At the rigid-ion Morse (force field) level, rutile GeO2 (P42/mnm) (+1.5% biaxial strain in the (001) plane) shows a cell volume per atom of 10 Å3/atom. In experiments on unstrained GeO2 (P42/mnm), the volume is 9.26 Å³/atom (diffraction).
At the r2SCAN meta-GGA level, CTiW (P3m1, trigonal) shows a cell volume per atom of 12 Å3/atom.
At the r2SCAN meta-GGA level, C15 LaRh$_2$ shows a cell volume per atom of 19 Å3/atom. Experimentally, it has a volume of 18.49 Å³/atom (diffraction).
According to PET-OMat-S (machine-learned potential), Al$_2$GaN$_3$ (I4/mmm, tetragonal) (uniaxial [100] strain of +2%) has a cell volume per atom of 9 Å3/atom.
According to r2SCAN meta-GGA, body-centered cubic elemental rubidium (at a pressure of 4 GPa) has a cell volume per atom of 54 Å3/atom. Measurements on Rb (Im-3m) at ambient pressure find a volume of 88.70 Å³/atom (90 K, diffraction).
According to PET-OMat-S (machine-learned potential), As$_2$BaCa$_2$ (P-3m1, trigonal) has a cell volume per atom of 34 Å3/atom.
At the r2SCAN+D3(BJ) level, CCaGa (P4/nmm, tetragonal) shows a cell volume per atom of 17 Å3/atom.
According to optB86b-vdW, AlSb (aluminium antimonide) (F-43m, cubic) has a cell volume per atom of 30 Å3/atom. In experiments on it, the volume is 28.86 Å³/atom (diffraction).
At the r2SCAN meta-GGA level, HfNbSi (P3m1) shows a cell volume per atom of 19 Å3/atom.
At the GGA-PBE level, PtS (P42/mmc) (at 10 GPa) shows a cell volume per atom of 18 Å3/atom. Measurements on PtS (P42/mmc) at ambient pressure find a volume of 18.36 Å³/atom (diffraction).
At the DFT-LDA level, D022 VAl3 (I4/mmm) (+1.5% uniaxial strain along [110]) shows a cell volume per atom of 14 Å3/atom.
At the GGA-PBE level, layered LiO$_2$Rh shows a cell volume per atom of 10 Å3/atom.